With r²SCAN+rVV10, we obtain for Ra2BaTiS5 (Fmmm) a volume of 29 Å³ per atom. Calculations on Cs<sub>2</sub>KAgCl<sub>6</sub> (cesium potassium silver chloride) (Fm-3m) with DFT-r2SCAN yield a volume of 32 Å³ per atom. With r²SCAN+rVV10, we obtain for LaCuSe<sub>2</sub> (lanthanum copper selenide) (P2<sub>1</sub>/c) a volume of 23 Å³ per atom. In experiments on LaCuSe2 (P21/c), the volume is 23.06 Å³/atom (diffraction). Calculations on Na<sub>2</sub>OHI (C2/m) with DFT-PBE yield a volume of 26 Å³ per atom. With DFT-r2SCAN, we obtain for V<sub>3</sub>O<sub>2</sub>F<sub>4</sub> (P4<sub>2</sub>/mnm) a volume of 11 Å³ per atom. With DFT-r2SCAN, we obtain for Mg5Ni3Zn2 (Cmcm) a volume of 16 Å³ per atom. Calculations on Eu2Sc5O9 (C2/m) with DFT-r2SCAN yield a volume of 12 Å³ per atom. Calculations on theta-copper dialuminide (I4/mcm) with DFT-PBE yield a volume of 15 Å³ per atom. Measurements on it find a volume of 14.96 Å³/atom (diffraction). Calculations on AgMnO<sub>3</sub> (silver manganese oxide) (R-3) with r²SCAN+U yield a volume of 11 Å³ per atom. Calculations on LiCu<sub>3</sub>HfSe<sub>4</sub> (lithium copper hafnium selenide) (P-43m) with DFT-PBE yield a volume of 22 Å³ per atom. Calculations on ilmenite (iron(II) titanate) with DFT-PBE yield a volume of 10 Å³ per atom. In experiments on it, the volume is 10.53 Å³/atom (diffraction). With DFT-r2SCAN, we obtain for AgScS<sub>2</sub> (silver scandium sulfide) (R3m) a volume of 21 Å³ per atom.